LDA gives Lu2GaScO6 (P-6m2, No. 187) (+4.5% uniaxial strain along [1-100], other dimensions held) an average distance from each atom to its closest neighbor of 2.032 angstrom, a shortest bond length from Ga to its first coordination sphere of 1.878 angstrom and a maximum first-shell bond length around gallium of 2.070 angstrom.
PBEsol gives tetragonal LaOF (P4/nmm) a lowest optical phonon frequency at Γ (imaginary shown as negative) of -47.45 cm^-1, a mean clamped-ion dielectric constant of 3.733, a n∞ (orientational average) of 1.932 and an optical birefringence (extraordinary minus ordinary) of -0.097.
HSE06@PBE predicts that In2SbCl (Pmn21, No. 31) (+1% uniaxial strain along [010]) has a theoretical band gap of 0.49 eV.
r2SCAN predicts that MnFeTe2 (P-3m1, No. 164) (remark: doubtful: it includes the strain energy of another functional's geometry) has a heat of formation of -0.11 eV per atom.
r2SCAN gives ordered Mg0.25Cd0.125Zn0.625O (Cm, No. 8) a volume of 12.4 A^3/atom.
PBE predicts that a 2D sheet of MoReSe4 (on the lattice of MoReS4) has a vacuum work function of 4.22 eV.
r2SCAN predicts that HfWO4 (Pc, No. 7) (+2.25% shear strain between [001] and [010]) has an average distance from each atom to its closest neighbor of 2.045 angstrom, a shortest bond length from W to its first coordination sphere of 1.977 angstrom and a maximum first-shell bond length around tungsten of 2.185 angstrom.
PET-MAD-S 1.6 (machine-learned potential) gives HgTiO3 (R-3c) (+1% uniaxial strain along [1-100]) a strain energy of 0.820 meV/atom and a uniaxial stress σ (positive in tension) of 2.304 GPa.
When K3NaMnCl6 (R-3c) is measured, a = 12.097, c = 13.956 Å (diffraction). LDA predicts that K3NaMnCl6 (R-3c, No. 167) (no spin) has an a-axis lattice constant of 11.33 angstrom, a unit-cell parameter c of 13.26 angstrom, a theoretical density of 2.758 g/cm³ and an average distance from each atom to its closest neighbor of 2.536 angstrom.
PET-OMat-S (machine-learned potential) predicts that TlVC2 (R3m, No. 160) has a K0 of 114 GPa.
PW91+SOC gives a 2D sheet of ZrSnTe4 a theoretical band gap of 0.00 eV.
LDA predicts that Fe2Au3Ni3 (Pmmm) (on the lattice of Fe2Pt3Ni3) has a magnetization M of 0.96 μB per atom.
r²SCAN+D3(BJ) gives ordered MoS1.5Se0.5 (P21/m, No. 11) (+2.4% biaxial strain in the (001) plane) a strain energy of 16.77 meV/atom and a mean in-plane stress (negative in compression) of 6.002 GPa.
WC predicts that RbNaH2 (P4/mmm) (remark: doubtful: it includes the strain energy of another functional's geometry) has a heat of formation of -0.10 eV per atom.
When PbS0.5Se0.5 (alloy, Fm-3m) is measured, the band gap is 0.33 eV (300 K). HSE06 gives Pb2SSe (R-3m) a theoretical minimum direct band gap of 0.906 eV.
LDA predicts that TiTaCo3Al3 (Pmm2, No. 25) (at 1.5 GPa) has a near-Fermi-level density of states (DOS, window half-width ≈ 0.2 eV) of 0.922 states/eV per atom.
AM05 gives ordered Zr0.5Ti0.5H (Pmmm, No. 47) (+1% uniaxial strain along [010]) a near-Fermi-level density of states (DOS, window half-width ≈ 0.2 eV) of 0.574 states/eV per atom, a mean Fermi velocity ⟨vF⟩ of 2.897 10⁵ m/s, a strain energy of 0.575 meV/atom and a uniaxial stress σ (positive in tension) of 1.289 GPa.
HSE06 gives YLuSi2O7 (C2, No. 5) a theoretical band gap of 6.61 eV.
PET-OMat-S (machine-learned potential) gives Co6ZrSiGe5 (P6mm) a heat of formation of -0.36 eV per atom.
PBEsol gives KAgMnS2 (I-4m2, No. 119) (remark: not the ground state) a volume of 21.8 A^3/atom.
GW (G₀W₀@PBE) predicts that Mg3PAs (Cmme) has a theoretical band gap of 1.03 eV.
AM05 predicts that bcc elemental magnesium has a near-Fermi-level density of states (DOS, window half-width ≈ 0.2 eV) of 0.410 states/eV per atom, a mean Fermi velocity ⟨vF⟩ of 11.63 10⁵ m/s, an elastic stiffness constant C11 of 34.75 GPa, an elastic stiffness constant C12 of 36.30 GPa and an elastic stiffness constant C44 of 37.54 GPa.
r2SCAN gives a 2D sheet of ZrSnSe4 (+6% biaxial strain in its plane) a strain energy of 64.75 meV/atom and a mean in-plane stress (σxx + σyy)/2 (negative in compression) of 3.545 N/m.
PBEsol predicts that tetragonal tungsten silicide (+2% uniaxial strain along [001], other dimensions held) has a lowest optical phonon frequency at Γ (imaginary shown as negative) of 257.9 cm^-1.
revPBE+D3(BJ) gives ordered Ga0.5Al0.5N (P3m1, No. 156) (-1.5% biaxial strain in the (0001) plane) a CBM effective mass of 0.25 m0.
PBE predicts that Si2N2O (Cmc21) (-1.2% uniaxial strain along [100]) has a CBM effective mass of 0.47 m0.
PBE predicts that Pt4AgZnIn2 (P4/mmm) has a volume of 16.8 A^3/atom.
PBE predicts that NbSiC2 (R3m) has a theoretical density of 4.856 g/cm³, an average distance from each atom to its closest neighbor of 1.966 angstrom, an a-axis lattice constant of 3.207 angstrom, a unit-cell parameter c of 16.70 angstrom and a mean bond length between the Nb site and its 4 nearest neighbours of 2.088 angstrom.
LDA predicts that CoRu (P3m1, No. 156) (remark: doubtful: it includes the strain energy of another functional's geometry) has a heat of formation of 0.19 eV per atom.
rVV10 gives GeNb3C3Sn (P3m1, No. 156) a volume of 17.8 A^3/atom.
PBE gives LaYRu4Sb4 (C2/m) a theoretical density of 8.529 g/cm³, an average distance from each atom to its closest neighbor of 2.746 angstrom, an a-axis lattice constant of 11.93 angstrom, a b of 4.440 angstrom, a unit-cell parameter c of 8.867 angstrom and a lattice parameter β (conventional cell) of 111.8 degrees.
PET-OMat-S (machine-learned potential) gives ordered InAs0.5Sb0.5 (P-4m2, No. 115) a K0 of 44 GPa.